First-principles data

Compound; Symmetry; Case; expt.; Functional; Result
La2Rh3Bi2; Pmmn; (001) surface; -; r²SCAN+rVV10; E_surf 0.51 J/m2
Ce2Co3Ga5; Ibam; (101) facet; -; DFT-r2SCAN; work function 3.61 eV
Ni20Al3B6; Fm-3m; -; -; DFT-r2SCAN; E_f -0.40 eV/atom
Ti2GeH; I4/mcm; (111) surface; -; DFT-r2SCAN; E_surf 1.99 J/m2
Cd2Ti3O8; P63mc; (10-10) surface; -; DFT-r2SCAN; E_surf 0.96 J/m2
BaAgAs; P63/mmc; -; -; DFT-r2SCAN; "ρ 6.37 g/cm³; decomposition energy (negative if stable) -79 meV/atom; cohesive energy per atom 3.53 eV/atom"
calcium ferrite-type SrIn2O4; -; -; optical gap = 3.8 eV (from a Tauc plot, at an unstated temperature, by diffuse reflectance, on a powder); an optimally tuned hybrid with spin-orbit coupling; calculated VBM–CBM gap 4.05 eV
LiHg2; I4/mmm; -; -; DFT-r2SCAN; bulk modulus K 35 GPa
AlSiTe; P-3m1; -; -; DFT-r2SCAN; calculated VBM–CBM gap 1.16 eV
RbK2Ag3As2; R-3m; -; -; DFT-HSE06; calculated VBM–CBM gap 1.62 eV
In2O3; Pbcn; -; In2O3 (Ia-3): refractive index = 1.958; r²SCAN with independent particles and HSE06's gap, at long wavelengths; "long-wavelength birefringence in the independent-particle approximation 0.015; zero-frequency IPA refractive index n(0) 2.05"
YCrTeO6; P-31c; -; -; DFT-r2SCAN; "largest local moment 2.39 μB; saturation magnetisation μ_0M_s 0.00 T; magnetic energy difference ΔE = E_other − EFM (lowest-energy other order) -8 meV per magnetic atom"
HfMoO4; I41/amd; -; -; r²SCAN+U; average volume per atom 10.4 Å3/atom
SrCaSi; Pnma; carriers: holes, per-atom: 0.1; -; DFT-PBEsol; "Tc at a hole doping level of 0.1 per atom 0.3 K; anisotropic Tc at a doping of 0.1 holes per atom 0.3 K; λep (hole-doped, 0.1 h⁺/atom) 0.36; logarithmic average phonon frequency ω_log at 0.1 holes per atom 12.1 meV"
wurtzite-stannite Li2CdGeS4; -; -; -; r²SCAN+rVV10; "ρ 3.24 g/cm³; decomposition energy (negative if stable) -11 meV/atom; cohesive energy per atom 3.61 eV/atom"
Mn3GeC; I4/mcm; -; -; DFT-r2SCAN; bulk modulus K 142 GPa
RbIF4; I4/mcm; (112) facet; -; r²SCAN+rVV10; E_surf 0.23 J/m2
HfAsTe; Immm; -; -; DFT-r2SCAN; "ρ 9.37 g/cm³; decomposition energy (negative if stable) 22 meV/atom; cohesive energy per atom 4.73 eV/atom; DOS at the Fermi level 0.12 per eV per atom"
AgIn2AsS2; I-4m2; -; -; DD-r²SCANH with spin-orbit coupling; difference between the lowest direct and fundamental band gaps (E_dir − Eg) in DD-r2SCANH 0.00 eV
MnIrBr6; C2; (001) facet; -; DFT-r2SCAN; E_surf 0.03 J/m2
SrLa2Te4; I-42d; -; -; r²SCAN+rVV10; calculated VBM–CBM gap 1.61 eV
TaSbO4; Pnna; -; -; a calculation of effective masses (r²SCAN on HSE06's structure, without spin-orbit coupling); "m*_DOS,e 3.53 m_0; valence-band DOS effective mass 5.34 m_0; mean hole effective mass mh* 3.06 m_0; smallest splitting between the lowest and next conduction bands near the conduction band minimum 0.00 eV; m*e along the lightest axis 1.18 m_0; electron effective mass in the heaviest direction 1.92 m_0"
Rb2K12Se7; R-3; -; -; DFT-HSE06; calculated VBM–CBM gap 2.92 eV
PdIn2; Fm-3m; -; -; DFT-r2SCAN; "shear modulus 27 GPa; modulus of elasticity 73 GPa"
CaTi2O5; Pmmn; temperature: 300; -; DFT-HSE06; "largest principal value of the lattice thermal conductivity tensor at 300 K (HSE06, phonon BTE) 7.22 W m-1 K-1; isotopically pure mean κL at 300 K (HSE06, BTE) 5.05 W m-1 K-1; 4-phonon scattering normalised by total scattering for heat-transporting modes at 300 K (phonon Boltzmann equation, HSE06 hybrid DFT) 8.3 %; HSE06 BTE mean free path Λ50 at 50% thermal conductivity accumulation at 300 K 8.8 nm; 300 K lattice thermal conductivity (LTC) along a from the Peierls–Boltzmann equation using HSE06 7.22 W m-1 K-1; lattice thermal conductivity along the b axis at 300 K from the Boltzmann transport equation with HSE06 4.35 W m-1 K-1"
Ga4As3P; P-43m; -; -; r²SCAN+rVV10; average volume per atom 21.9 Å3/atom
α-CaAlF5; -; -; -; G0W0@r²SCAN, before the exciton; one-shot GW bandgap before subtracting the exciton binding energy 12.48 eV
Pb2Bi2O2S3; C2/m; -; -; r²SCAN+rVV10; E_f -0.89 eV/atom
La2PdCu; Amm2; -; -; DFT-r2SCAN; "shear modulus 12 GPa; modulus of elasticity 33 GPa"
Mg2CdZn2S5; Cmc21; (100) facet; -; DFT-r2SCAN; E_surf 0.48 J/m2
K4ZnW3O12; P-1; (-111) surface; -; DFT-r2SCAN; E_surf 0.36 J/m2
Tb2RhAl3; R-3m; (11-20) surface; -; DFT-r2SCAN; E_surf 1.49 J/m2